[r²SCAN] Sr3MoN4 (space group C2/c, monoclinic), (110) slab, terminated by half a layer of N over N: surface formation energy = 1.05 J/m^2
[r²SCAN] LaNiSn2 (space group Cmcm, orthorhombic), (001) slab, terminated by LaNiSn2 over LaNiSn2: out-of-plane displacement of outer lanthanum atoms (positive away from the slab centre) = -0.12 Å, out-of-plane displacement of outer nickel atoms (positive away from the slab centre) = -0.21 Å, out-of-plane displacement of outer tin atoms (positive away from the slab centre) = 0.17 Å
[r2SCAN+U] Ba2CoO4 (space group Pnma, orthorhombic): cell volume per atom = 16.8 Å3/atom; vs experiment: volume 16.52 Å³/atom (diffraction)
[r2SCAN with HSE06 band edges] SrCuScSe3 (space group P21/m), Li on Sr's site, in the growth that favours it most: formation energy (EF = Eg/2) = 0.11 eV